Compound & Symmetry & Case & Method & Remark & Result & observed \\
\hline
MgCu2SiS2Se2 & No. 42 & - & DFT-PBEsol & - & average volume per atom 19.8 Å3/atom & - \\
LaSc2Ga2 & No. 139 & - & rMS-RPBEl & - & density of states within about 0.2 eV of the Fermi energy 0.778 states/eV per atom & - \\
SrAg2SiTe3Se & P1 & - & PBEsol+D3(BJ) & doubtful: it includes the strain energy of another functional's geometry & formation enthalpy -0.42 eV atom⁻¹ & - \\
Nb6Mo5Rh & No. 12 & neutral vacancy on the molybdenum sublattice (V_Mo) (site 3 of 3), 24-atom supercell & HSEsol & - & density of states within about 0.4 eV of the Fermi energy 0.536 states/eV per atom & - \\
Ba2Co2SiGe & No. 74 & - & DFT-r2SCAN & doubtful: it includes the strain energy of another functional's geometry & E_mix (ref. BaCoSi and BaCoGe, both P4/nmm) 3.637 meV per atom & - \\
Ta5As2P3 & No. 187 & neutral vacancy on the phosphorus sublattice (V_P) (site 2 of 2), 30-atom supercell & DFT-HSE06 & - & density of states within about 0.4 eV of the Fermi energy 0.237 states/eV per atom & - \\
Pd2AsTe & No. 14 & antimony incorporated on the arsenic sublattice (Sb_As), substitution level 1/8 & HSE12 & - & density of states within about 0.4 eV of the Fermi energy 0.340 states/eV per atom & - \\
Ba2SrIn & I-4 & (110) surface, 10.0 Å film & DFT-r2SCAN & - & work function 2.32 eV & - \\
Pd5Au4Ag2 & No. 2 & - & DFT-HSE06 & - & calculated VBM–CBM gap 0.00 eV & - \\
Sb2SeTe2 & No. 11 & freestanding sheet, thickness 1 layer & HSE06+D3 & - & calculated VBM–CBM gap 1.18 eV & bulk Sb2SeTe2 (alloy, R-3m): band gap = 0.42 eV (98 K, FTIR) \\
Mg2Ga3AlO8 & C2/m & neutral Li interstitial, 28-atom cell, from the pure elements & MACE-MPA-0+D3(BJ) (machine-learned potential) & - & formation energy 0.85 eV & - \\
(110) Pd2InAl surface & No. 123 & 4.3 Å thick layer & DFT-HSE06 & doubtful: it includes the strain energy of another functional's geometry & specific surface energy 1.16 J m-2 & - \\